{"compound": "CuC₂N₃", "space_group": "Cmcm, No. 63", "system": "biaxially strained by -1% in the (001) plane", "method": "rVV10", "theoretical smallest direct gap [eV]": 2.205}
{"compound": "Zr₄CN₂O", "space_group": "P2/m, No. 10", "method": "hybrid DFT (HSE06)", "remark": "doubtful: it includes the strain energy of another functional's geometry", "formation energy [eV/atom]": -1.86}
{"compound": "SnZrScN", "space_group": "P6̄m2, No. 187", "method": "SevenNet-0 (machine-learned potential)", "volume [Å³/atom]": 17.3}
{"compound": "Zn₂CdMg₂O₅", "space_group": "R3̄m, No. 166", "method": "DD-r2SCANH", "theoretical band gap [eV]": 4.03}
{"compound": "C40 CrSi₂", "space_group": "P6₂22, No. 180", "system": "biaxially strained by -2% in the (0001) plane", "method": "DFT (r2SCAN)", "energy relative to the unstrained cell [meV/atom]": 14.49, "mean in-plane stress, positive in tension [GPa]": -10.47}
{"compound": "Zn₂BeSTe₂", "space_group": "P6₃mc, No. 186", "method": "DFT-PBEsol", "bulk modulus [GPa]": 60}
{"compound": "Sr₂Li₃NaS₄", "space_group": "Cm, No. 8", "method": "DFT (r2SCAN)", "mean distance from Li to its 4 nearest neighbours [Å]": 2.570}
{"compound": "InCuNi₂", "space_group": "P4/mmm, No. 123", "method": "vdW-DF3-opt2", "volume [Å³/atom]": 13.0}
{"compound": "InAcSe₂", "space_group": "P2₁/m, No. 11", "method": "DFT-PBEsol", "lowest optical phonon at the zone centre (negative if imaginary) [cm⁻¹]": 47.82, "mean electronic relative permittivity": 11.73, "long-wavelength refractive index (mean over directions)": 3.424}
{"compound": "SiSe₂F₅", "space_group": "C2/m, No. 12", "system": "shear strain of +2.25% between the [100] and [010] directions", "method": "HSE06+D3(BJ)", "theoretical band gap [eV]": 0.00}
{"compound": "Na₄BrCl₃", "space_group": "Pm3̄m, No. 221", "method": "DFT-PBEsol", "mean lattice thermal conductivity at 300 K [W/(m K)]": 2.751, "mean lattice thermal conductivity at 300 K with a single isotope of each element [W/(m K)]": 2.763}
{"compound": "Zr₂Pt₂GeSn", "space_group": "R3m, No. 160", "method": "DFT (r2SCAN)", "static dielectric constant": 19.8}
{"compound": "Cs2Mg2PSb", "space_group": "P4mm", "method": "PET-MAD-S 1.6 (machine-learned potential)", "volume [Å³/atom]": 32.4}
{"compound": "ZnO", "space_group": "F-43m", "system": "-2.4% uniaxial strain along [110]", "expt.": "unstrained ZnO (P63mc): volume 11.90 Å³/atom (293 K, diffraction)", "method": "CHGNet 0.3.0 (machine-learned potential)", "volume [Å³/atom]": 12.3}
{"compound": "NiIr₂", "space_group": "Immm, No. 71", "method": "PET-OMAD-S (machine-learned potential)", "shear modulus (Hill average) [GPa]": 168.5, "Young's modulus (Hill average) [GPa]": 433.5, "Poisson's ratio (Hill average)": 0.287, "longitudinal speed of sound in a polycrystal [km/s]": 5.446, "transverse speed of sound in a polycrystal [km/s]": 2.978, "elastic Debye temperature [K]": 421.4}
{"compound": "Ge₅Si₃", "space_group": "R3m, No. 160", "system": "+1.2% axial strain in the [112̄0] direction", "method": "HSEsol", "volume [Å³/atom]": 21.4}
{"compound": "Mg₄SSe₃", "space_group": "Pm3̄m, No. 221", "system": "-1.5% axial strain in the [001] direction", "method": "DFT (LDA)", "energy relative to the unstrained cell [meV/atom]": 1.841, "uniaxial stress, positive in tension [GPa]": -2.062}
{"compound": "Cu₄PdTa", "space_group": "F4̄3m, No. 216", "method": "TM", "theoretical band gap [eV]": 0.00}
{"compound": "CdAu₂Ce", "space_group": "Fm3̄m, No. 225", "method": "DFT (r2SCAN)", "formation energy [eV/atom]": -0.63}
{"compound": "CsClF₆", "space_group": "R3̄, No. 148", "method": "DFT (r2SCAN)", "remark": "doubtful", "hole mass (harmonic mean over directions) [m_e]": 4.452}
{"compound": "Sn₂Pb₂S₃Se", "space_group": "R3̄m, No. 166", "system": "-4.5% axial strain in the [0001] direction", "method": "DFT (r2SCAN)", "remark": "without LO-TO splitting", "highest zone-center phonon [cm-1]": 233}
{"compound": "LaY2ZrO", "space_group": "P4/mmm", "method": "SevenNet-0 (machine-learned potential)", "remark": "doubtful: it relaxed to a cell whose proportions differ from the given one's by over 8%", "elastic constant C44 [GPa]": 21.87, "Poisson's ratio (Hill average)": 0.344, "longitudinal speed of sound in a polycrystal [km/s]": 4.054, "transverse speed of sound in a polycrystal [km/s]": 1.980, "elastic Debye temperature [K]": 226.6}
{"compound": "ZnSbTe", "space_group": "Pmn21", "method": "DFT (r2SCAN)", "density [g/cm³]": 6.514, "mean distance to the nearest neighbour [Å]": 2.777, "lattice constant a [Å]": 3.959, "lattice constant b [Å]": 5.749, "lattice constant c [Å]": 7.051, "mean distance from the Zn site to its 6 nearest neighbours [Å]": 2.832}
{"compound": "RhAgO₂", "space_group": "P6₃/mmc, No. 194", "method": "DFT (r2SCAN)", "lowest optical phonon at the zone centre (negative if imaginary) [cm⁻¹]": 30.91, "mean lattice thermal conductivity at 300 K [W/(m K)]": 60.82, "lattice thermal conductivity across the c axis at 300 K [W/(m K)]": 72.01, "lattice thermal conductivity along the c axis at 300 K [W/(m K)]": 38.42, "mean lattice thermal conductivity at 300 K with a single isotope of each element [W/(m K)]": 61.54}
{"compound": "V₂Hf₂C₃", "space_group": "I4/mmm, No. 139", "method": "hybrid DFT (HSE06)", "theoretical band gap [eV]": 0.00}
{"compound": "In₂AgLiS₄", "space_group": "I4̄, No. 82", "method": "PET-MAD-S 1.6 (machine-learned potential)", "remark": "without LO-TO splitting", "highest zone-center phonon [cm-1]": 351}
{"compound": "CdAu₄Ni", "space_group": "P4/mmm, No. 123", "method": "DFT (LDA)", "density of states within about 0.2 eV of the Fermi level [states/eV per atom]": 0.453}
{"compound": "LaCu2In3", "space_group": "P6/mmm", "method": "hybrid DFT (HSE06)", "volume [Å³/atom]": 21.6}
{"compound": "Zn₂NbMg", "space_group": "Fm3̄m, No. 225", "method": "hybrid DFT (HSE06)", "volume [Å³/atom]": 16.4}
{"compound": "Cs₃TeO₄H", "space_group": "P4̄3m, No. 215", "method": "B1WC", "volume [Å³/atom]": 26.3}
{"compound": "GaAlSc₂N₄", "space_group": "C2/m, No. 12", "method": "DD-r2SCANH", "theoretical smallest direct gap [eV]": 2.999}
{"compound": "MgCaS₂", "space_group": "R3̄m, No. 166", "method": "hybrid DFT (HSE06)", "theoretical smallest direct gap [eV]": 4.832}